Calculated properties

Within HSE06, iodine incorporated on the tellurium sublattice (I_Te) (site 2 of 2) in Ag2SSnTe3Zn (Cm) (1 in 12) is found to have a theoretical energy of the lowest unoccupied state relative to the highest occupied state of 0.000 eV. A (110) film of GdCrO4 (about 10 Å thick, with Se for the outermost O) was studied in r²SCAN (remark: doubtful), where its electronic density of states near the Fermi level (within about 0.2 eV) equals 0.504 states/eV per atom, its spin polarization near EF equals -15.26 % and its highest spin moment of any atom equals 6.740 μB. Nb2Mo2WAl (Cm) was studied in LDA, where its electronic density of states near the Fermi level (within about 0.4 eV) equals 0.839 states/eV per atom. Within PBEsol, chromium incorporated on the antimony sublattice (Cr_Sb) in famatinite Cu3S4Sb (1 in 4) is found to have an electronic density of states near the Fermi level (within about 0.4 eV) of 0.365 states/eV per atom, a spin polarization near EF of 15.15 %, a net magnetic moment of the simulation cell (spin only) of 1.029 μB and a highest spin moment of any atom of 1.401 μB. Within vdW-DF-cx, a neutral Zn vacancy (11-fold site) in SrAu4Zn6 (P-6m2) (33-atom cell) is found to have an electronic density of states near the Fermi level (within about 0.4 eV) of 0.345 states/eV per atom. Silver incorporated on the palladium sublattice (Ag_Pd) in O3PdRa (P6_3mc) (1 in 6) was studied in r²SCAN, where its substitution energy E_sub equals 2.82 eV. The (001) surface of La2PdAl2 (C2/m) (9.2 Å film) was studied in r2SCAN+SOC (remark: doubtful: the cells may differ in a second way, such as a distortion that only some of them made, so their differences needn't come from the stated change), where its workfunction equals 2.90 eV. Within r2SCAN+rVV10, a (0001)-oriented surface of NiSbSn (R-3m) (7.0 Å film) is found to have a workfunction of 4.46 eV. tetragonal AgGaS2 was studied in PBEsol, where its V/N equals 20.9 Å³/atom. When it is measured, the volume is 21.15 Å³/atom (diffraction). Mn substituting for W in D019 WCo3 (P63/mmc) (1 in 6) was studied in SOGGA11, where its electronic density of states near the Fermi level (within about 0.4 eV) equals 1.093 states/eV per atom, its spin polarization near EF equals 11.27 %, its net magnetic moment of the simulation cell (spin only) equals 2.713 μB and its highest spin moment of any atom equals 1.315 μB. Within PBEsol, O10Sb3Sn2 (C2/m) is found to have a V/N of 13.4 Å³/atom. Within vdW-DF-cx, antimony incorporated on the selenium sublattice (Sb_Se) (site 1 of 2) in Ge4Se2SnTe3 (R3m) (1 in 8) (remark: doubtful: it includes the strain energy of another functional's geometry) is found to have a substitution energy E_sub of 0.80 eV.